We ran DFT (PBEsol) on hcp yttrium (P63/mmc, hexagonal) (remark: without LO-TO splitting) and found that its highest phonon wavenumber at q = 0 (without LO–TO splitting) is 156 cm-1. When lanthanum aluminium oxide (I4/mcm, tetragonal) is calculated with DFT (PBE) (remark: without LO-TO splitting), the highest phonon wavenumber at q = 0 (without LO–TO splitting) is 730 cm-1. Measurements on unstrained TiO2 (anatase, I41/amd) find a highest zone-centre phonon of 639 cm⁻¹ (powder, Raman). We ran GFN1-xTB (tight binding) on anatase titanium(IV) oxide (+2.4% [001] uniaxial strain, lateral dimensions fixed) (remark: without LO-TO splitting) and found that its highest phonon wavenumber at q = 0 (without LO–TO splitting) is 525 cm-1. We ran PBE+D3(BJ) on HgCdPCl (Pmm2, orthorhombic) (+2.4% equibiaxial strain in (010)) (remark: without LO-TO splitting) and found that its highest phonon wavenumber at q = 0 (without LO–TO splitting) is 371 cm-1. When Ge3Si5 (P3m1, trigonal) (-0.5% equibiaxial strain in (0001)) is calculated with PET-MAD-S 1.6 (machine-learned potential) (remark: without LO-TO splitting), the highest phonon wavenumber at q = 0 (without LO–TO splitting) is 490 cm-1. We ran PBE+D3(BJ) on Mo2W2S3Se5 (P3m1, trigonal) (remark: without LO-TO splitting) and found that its highest phonon wavenumber at q = 0 (without LO–TO splitting) is 436 cm-1. We ran DFT (PBEsol) on Ta2Cu (P4/mmm) (remark: without LO-TO splitting) and found that its highest phonon wavenumber at q = 0 (without LO–TO splitting) is 242 cm-1. We ran PBE+D3 on ZnCdSe2 (P3m1, trigonal) (remark: without LO-TO splitting) and found that its highest phonon wavenumber at q = 0 (without LO–TO splitting) is 222 cm-1. We ran r2SCAN meta-GGA on vacancy-ordered double perovskite cesium hexaiodohafnate (remark: without LO-TO splitting) and found that its highest phonon wavenumber at q = 0 (without LO–TO splitting) is 150 cm-1. We ran PET-OMAD-S (machine-learned potential) on AlCo2CuO4 (C2/m, monoclinic) (remark: without LO-TO splitting) and found that its highest phonon wavenumber at q = 0 (without LO–TO splitting) is 620 cm-1. When TaMo (Pm-3m) (+1.5% biaxial strain in the (111) plane) is calculated with EAM (force field) (remark: without LO-TO splitting), the highest phonon wavenumber at q = 0 (without LO–TO splitting) is 183 cm-1. When In3Cl2I (P-6m2, hexagonal) is calculated with MACE-MPA-0 (machine-learned potential) (remark: without LO-TO splitting), the highest phonon wavenumber at q = 0 (without LO–TO splitting) is 141 cm-1.